Compound & Symmetry & System & measured & Theory & Remark & Result \\
\hline
Mg2SSe & R-3m & - & - & SevenNet-0 (machine-learned potential) & - & bulk modulus 69 GPa \\
Ga1 In1 S2 & - & ultrathin sheet, in-plane strain: +0.5%, biaxial & - & HSE & doubtful & ionization energy 7.05 eV \\
Pb3ZrTi2O9 & Pm & - & - & r2SCAN+rVV10 & - & computed band gap 2.41 eV \\
Hg3SeTe2 & C2221 & - & - & r²SCAN & - & volume 33.5 Å³/atom \\
Al1 Ga1 In2 Se6 & R3 & - & - & SevenNet-l3i5 (machine-learned potential) & - & shear modulus (Hill average) 12.31 GPa; Young's modulus (Hill average) 34.57 GPa; elastic constant C11 88.31 GPa; elastic constant C12 56.95 GPa; elastic constant C13 39.57 GPa; elastic constant C33 92.26 GPa \\
F1 Li2 & P$\bar{3}$m1 & - & - & optB88-vdW & doubtful & density of states within about 0.2 eV of the Fermi level 0.132 states/eV per atom \\
In1 Rb2 Sc1 Se4 & I$\bar{4}$2m & - & - & GGA-PBEsol & - & computed band gap 2.10 eV \\
Bi1 I6 Sb1 & - & ultrathin sheet & - & GGA-PBEsol & - & electron affinity 3.93 eV \\
Li3TiFe4O8 & P-1 & - & - & PBE+U & - & volume 9.7 Å³/atom \\
Al1 As1 Ga3 P3 & R3m & biaxial ε$_∥$ = -1.5%, (11$\bar{2}$0) plane & - & GGA-PBEsol & - & hole mass (harmonic mean over directions) 0.242 m_e; energy relative to the unstrained cell 5.386 meV/atom; mean in-plane stress, positive in tension -2.688 GPa \\
tetragonal CsO$_2$ & I4/mmm & - & volume 24.55 Å³/atom (diffraction) & SCAN & - & volume 22.8 Å³/atom \\
Hf1 O4 Si1 & Pmc2$_1$ & - & Hf1 O4 Si1 (I41/amd): formation enthalpy -2050 kJ/mol, or -3.542 eV/atom (powder, 298 K, drop solution calorimetry) & GGA-PBE & - & energy of formation -3.06 eV/atom \\
Ge2 Mg1 O6 Zn1 & R3 & - & - & GGA-PBEsol & doubtful & hole mass (harmonic mean over directions) 2.198 m_e \\
Pd2 Si4 Ta1 Zr1 & Pm & - & - & GGA-PBEsol & - & density of states within about 0.2 eV of the Fermi level 0.333 states/eV per atom \\
HfTi3O8 & P-4m2 & +2.25% shear strain between [110] and [001] & - & GFN1-xTB (tight binding) & - & shear stress 1.355 GPa \\
Ca5 Cd1 O6 & Cm & - & - & DFT-LDA & - & computed band gap 2.32 eV \\